With r²SCAN+rVV10, we obtain for SbSc6Se4 in Cmcm, no. 63 a width of the hyperbolic range of photon energy of 0.00 eV, a chroma C* of 17, a lightness L* of 66, a redness a* of 3, a yellowness b* of 16 and a least plasma energy over polarisations of 1.76 eV.

With DFT (PBEsol), we obtain for Sc2CoIn in P4/mmm (wavelength: 633, thickness: 10) a least plasma energy over polarisations of 4.00 eV, a ratio of the second-greatest to the greatest of the three principal plasma energies of 1, a reflectance at 633 nm of 47 %, a plasmonic quality −ε1/ε2 at 633 nm of 0.00, a lightness L* of 76 and a redness a* of -2.

With r²SCAN+rVV10, we obtain for the (10-13) surface plane of Sc2CoCuSn2 intermetallic in P3m1, no. 156 a surface energy of 1.54 J/m².

Calculations on HgCdTeS in R3m with HSE06+D3 yield a formation energy of -0.39 eV per atom.

Calculations on K3NaW2O8 in C2/c with hybrid DFT (HSE06) yield a volume of 17.8 Å³ per atom. Experimentally, it has a volume of 17.39 Å³/atom (293 K, diffraction).

Calculations on MgRuSn4 intermetallic in I4/mcm, no. 140 with DFT (PBEsol) yield a bulk modulus of 85 GPa.

Calculations on MgPd2In3 intermetallic in P-4m2, no. 115 (spin-orbit: if heavy) with linear response in r²SCAN yield an electron-phonon coupling λ of 0.34.

Calculations on the zirconium niobium hydride ZrNb2H6 in Immm, no. 71 with DFT (r2SCAN) yield a root-mean-square Fermi velocity of 4.53 10⁵ m/s, a plasma frequency along a of 4.16 eV, a plasma frequency along b of 4.24 eV and a plasma frequency along c of 3.81 eV.

With r²SCAN+rVV10, we obtain for the strontium tin selenide SrSn3Se4 in Pm-3m, no. 221 a density of 5.68 g/cm³, an energy above competing phases of 38 meV/atom, a cohesive energy of 3.81 eV/atom and a states at Fermi level of 0.01 per eV per atom.

Calculations on Rb2Sn(OH)6 in R-3 with r²SCAN+rVV10 yield a bulk modulus of 37 GPa.

Calculations on the magnesium mercury telluride Mg3HgTe4 in P-43m, no. 215 with DFT (r2SCAN) yield an electronic permittivity by r2SCAN of 6.29.

With r²SCAN+rVV10, we obtain for Cs3ErF6 in C2/m (remark: 4f moments left out) a magnetic moment of 0.00 μB per atom.

Calculations on Sc2BiO in P4/nmm with phonons alone in r²SCAN, at 300 K yield a mean free path of electrons at 300 K in r2SCAN of 4.9 nm.

With Boltzmann equation in r²SCAN+rVV10, with Cd's mass set to 200.6, we obtain for the magnesium cadmium telluride MgCd2Te3 in Cc, no. 9 (temperature: 300, mass of: Cd, mass: 200.6) a mean lattice thermal conductivity at 300 K by the Boltzmann equation in r2SCAN, with one element's mass changed of 2.39 W/(m K), a lattice thermal conductivity in its best direction at 300 K by the Boltzmann equation in r2SCAN, with one element's mass changed of 2.66 W/(m K), a lattice thermal conductivity in its worst direction at 300 K by the Boltzmann equation in r2SCAN, with one element's mass changed of 2.22 W/(m K), a ratio of the best direction's lattice thermal conductivity to the worst's at 300 K by the Boltzmann equation in r2SCAN, with one element's mass changed of 1.20, a mean lattice thermal conductivity with one isotope of each element at 300 K by the Boltzmann equation in r2SCAN, with one element's mass changed of 2.41 W/(m K) and a mean width of the phonons, as a share of their frequency, at 300 K by the Boltzmann equation in r2SCAN, with one element's mass changed of 2.12 %.

With r²SCANh, we obtain for orthorhombic GaLuO3 a magnetic moment of 0.00 μB per atom.

With DFT (r2SCAN), we obtain for the (11-22) surface of ScHf3 in P63/mmc a work function of 3.27 eV.